We ran optB86b-vdW on orthorhombic Cu2HgGeSe2Te2 (space group #42) (remark: doubtful: it includes the strain energy of another functional's geometry) and found that its formation enthalpy is -0.12 eV/atom.
We ran DFT (PBEsol) on SrZrP2O8 (space group C2/m) (remark: without LO-TO splitting) and found that its highest optical phonon frequency at Γ is 1180 cm^-1.
We ran HSE06 hybrid DFT on monoclinic BiTe2 (space group #12) and found that its mean atomic volume is 36.2 Å^3/atom.
When 1T-chromium ditelluride (space group #164) is calculated with HSE06 hybrid DFT, the calculated band gap E_g is 0.00 eV.
We ran DFT (PBEsol) on cubic In4TeN3 (space group #221) and found that its v_t (polycrystal) is 2.740 km s⁻¹ and its elastic-constant Debye temperature T_D is 349.4 K.
When C15 LaMg2 is calculated with HSE06 hybrid DFT, the mean density of states in a window of roughly ±0.2 eV centred on E_F is 0.723 states/eV per atom.
When orthorhombic Nb3Mn (space group #65) is calculated with r2SCAN+rVV10, the mean density of states in a window of roughly ±0.2 eV centred on E_F is 0.940 states/eV per atom and the average Fermi velocity is 4.170 10⁵ m/s.
We ran DFT (PBEsol) on tetragonal LaAu2Ag2 (space group #139) and found that its mean density of states in a window of roughly ±0.2 eV centred on E_F is 0.422 states/eV per atom, its Voigt–Reuss–Hill shear modulus is 22.99 GPa, its Young's modulus (Voigt–Reuss–Hill average) is 64.07 GPa, its elastic constant C11 is 110.0 GPa, its elastic constant C12 is 99.37 GPa and its elastic constant C13 is 82.59 GPa.
When orthorhombic MgGeAsP (space group #24) is calculated with r2SCAN meta-GGA, the formation enthalpy is -0.38 eV/atom.
When Mg3Sc4Al (space group P4/mmm) is calculated with mBEEF, the mean atomic volume is 22.1 Å^3/atom.
When monoclinic Zr2TaCN (space group #5) is calculated with HSE12s, the mean atomic volume is 13.8 Å^3/atom.
We ran r2SCAN meta-GGA on Li2Hg2PSb (space group R3m) (on the lattice of Li2Cd2PSb) and found that its lowest zone-centre optic mode frequency (negative when imaginary) is 26.81 cm^-1.
When trigonal PbHgSnS3 (space group #156) is calculated with vdW-DF-cx (remark: doubtful: it includes the strain energy of another functional's geometry), the formation enthalpy is -0.67 eV/atom.
We ran HSE06 hybrid DFT on orthorhombic Ba4SSe3 (space group #65) (+2.4% biaxial strain in the (100) plane) and found that its calculated band gap E_g is 2.85 eV.
When CaWO4 (space group I41/a) (+2% uniaxial strain along [001]) is calculated with DFT (PBEsol) (remark: without LO-TO splitting), the highest optical phonon frequency at Γ is 906 cm^-1. Experiment gives unstrained CaWO4 (I41/a) a highest zone-centre phonon of 910 cm⁻¹ (spontaneous Raman).
We ran r2SCAN meta-GGA on orthorhombic Sr2Pd3O5 (space group #65) and found that its mean density of states in a window of roughly ±0.2 eV centred on E_F is 0.536 states/eV per atom.